First-principles data

At the r²SCAN+rVV10 level, ordered K₀.₅Na₀.₅H (space group No. 194) shows an average volume per atom of 17.5 Å^3/atom.
At the DFT-r2SCAN level, Ga₂GeO₅ (space group No. 12) shows an average volume per atom of 11.6 Å^3/atom.
At the r²SCAN+U level, Li₂CrO₃ (space group No. 12) shows an average volume per atom of 8.4 Å^3/atom.
According to DFT-r2SCAN, LiTi₂Ir₄ (space group No. 123) has an average volume per atom of 14.8 Å^3/atom.
According to r²SCAN+rVV10, TiGe₂O₆ (space group No. 162) (without spin polarization) has an average volume per atom of 9.5 Å^3/atom.
At the r²SCAN+U level, CsFeP2O7 (space group P21/c) shows an average volume per atom of 14.3 Å^3/atom. In experiments on CsFeP2O7 (P21/c), the volume is 14.09 Å³/atom (293 K, diffraction).
At the r²SCAN+rVV10 level, La2ZnAl3 (space group R-3m) shows an average volume per atom of 21.7 Å^3/atom.
According to DFT-r2SCAN, Mg₉NiCu₈Sn₉ (space group No. 119) has an average volume per atom of 19.6 Å^3/atom.
According to rev-vdW-DF2, Sb₄Te₃ (space group No. 166) has an average volume per atom of 32.3 Å^3/atom.
At the DFT-r2SCAN level, ScRuB₂ (space group No. 62) shows an average volume per atom of 11.2 Å^3/atom.
At the DFT-HSE06 level, SrH₂ (space group No. 136) shows an average volume per atom of 19.9 Å^3/atom. Experiment gives SrH2 (Pnma) a volume of 14.93 Å³/atom (293 K, diffraction).
According to DFT-r2SCAN, Y₂BiSc₃O₉ (space group No. 185) has an average volume per atom of 13.7 Å^3/atom.